Simulation summary

With r2SCAN, we obtain for a (111)-oriented surface of VMgCuO4 (Cmcm, No. 63) (terminated by half a layer of MgO2, with Cu beneath) a surface energy of 0.85 J m-2.
With r2SCAN, we obtain for a (001)-oriented surface of α-Pt2Si (terminated by half a layer of Si, with 2 Pt beneath) a perpendicular relaxation of the outermost silicon atoms away from the slab's central plane of -0.36 Å.
Calculations on the (013) surface of DySBr (Pmmn) (ending in Br over half a plane of S, Dy and Br, from the bulk band edges) with r2SCAN+rVV10 (remark: 4f levels left out) yield an EA of 3.95 eV.
With HSE06, we obtain for a (10-2)-oriented surface of C11H11NO5Zn (P-1, No. 2) (terminated by H (out of COH2), with CH2 (out of C5H3), half a layer of H, O (out of O2H), half a layer of H, OH (out of O2H), half a layer of H, N, C4H (out of C5H3), C, ZnCH, O, 3 C, COH (out of COH2) and H beneath, from the bulk band edges) an EA of 2.20 eV.
With r2SCAN, we obtain for a (011)-oriented surface of ScCuSrTe2S (Cmcm, No. 63) (Cu-terminated, with Te beneath, from the bulk band edges) an EA of 4.40 eV.
Calculations on Al on Si's site next to interstitial K in alpha-quartz SiO2 (P3221) with PBE0 yield a complex binding energy for (Al_Si-K_i)⁺¹ from Al_Si⁰ + K_i⁺¹ (energy cost of separating the pair) of 0.51 eV and a complex binding energy for (Al_Si-K_i)⁰ from Al_Si⁻¹ + K_i⁺¹ (energy cost of separating the pair) of 1.27 eV.
Calculations on a (101)-oriented surface of Ba3GeO (I4/mcm, No. 140) (terminated by half a layer of BaGe, with Ba beneath, from the bulk band edges) with r2SCAN+rVV10 yield an ionization potential of 2.15 eV.
Calculations on V_Ba in In2Ba4Te2Se5 (P4/mbm, No. 127) (site 4g at 0.15 0.66 0) with r2SCAN+rVV10 with HSE06 band edges (remark: further charges may be stable) yield a zero-phonon transition energy for electron capture by the q = -1 defect of 1.72 eV, a Franck–Condon shift for electron capture at charge -1 of 0.29 eV, an average phonon energy for electron capture in charge state -1 of 16 meV, a lower limit of the Huang-Rhys parameter for electron capture at q = -1 of 18.0, a configuration-coordinate crossing-point barrier for electron capture by the -1 charge state of 1.78 eV and an emission peak energy for radiative electron capture in charge state -1 of 1.43 eV.
With r2SCAN, we obtain for the Pd–Si antisite pair in Pd2ErSi (Pnma, No. 62) (charge: 0) an E_f (close antisite pair) of 1.74 eV.
Calculations on Al on Zn's site next to Cl on Te's site in ZnTe (F-43m) with HSE06 (remark: the host may rearrange around Al_Zn–Cl_Te(0); Al_Zn–Cl_Te can rearrange into a lower defect) yield a complex binding energy for neutral defects (energy cost of separating the pair) of 1.54 eV.
Calculations on a (10-10)-oriented surface of Ir2CaP2 (P3_221, No. 154) (P-terminated, with Ir beneath, from the bulk band edges) with HSE06 yield an EA of 4.26 eV.
With r2SCAN, we obtain for the (110) surface of Ba4InIr3O12 (C2/m) (ending in half a plane of In over Ba, O, 2 O, BaO and 2 O) a perpendicular relaxation of the outermost indium atoms away from the slab's central plane of 0.17 Å.
With r2SCAN, we obtain for a (100)-oriented surface of baddeleyite-type ScOF (F-terminated, with Sc beneath) a filled surface-state position with respect to the VB maximum of 0.25 eV, an unoccupied surface-state position below the conduction band edge of 0.16 eV and a half the trace of the surface stress tensor (tensile positive) of 0.7 N/m.
Measurements on CeO2 (Fm-3m) find an ionisation energy of 8.1 eV (film, (100) face, photoelectron spectroscopy). Calculations on a (331)-oriented surface of ceria (CeO2) (Fm-3m, No. 225) (O-terminated, with Ce beneath, from the bulk band edges) with r2SCAN yield an ionization potential of 5.91 eV.
With r2SCAN with HSE06 band edges, we obtain for Ta vacancy in TaO(PO4) (Pnma) (remark: further charges may be stable; By its imaginary polar vibration the perfect crystal would distort at 0 K, and these numbers are for the undistorted form) an ε(+3/+2) − Ev of 0.75 eV, an Ec − ε(+3/+2) of 3.81 eV, an ε(+2/0) − Ev of 1.32 eV, an Ec − ε(+2/0) of 3.24 eV, an ε(0/-1) − Ev of 1.78 eV and an Ec − ε(0/-1) of 2.78 eV.
With HSE06, we obtain for Sr_Bi in orthorhombic Ta2Bi2SrO9 (Cmc2_1, No. 36) (remark: further charges may be stable) an ε(+3/-1) − Ev of 1.06 eV and an Ec − ε(+3/-1) of 2.72 eV.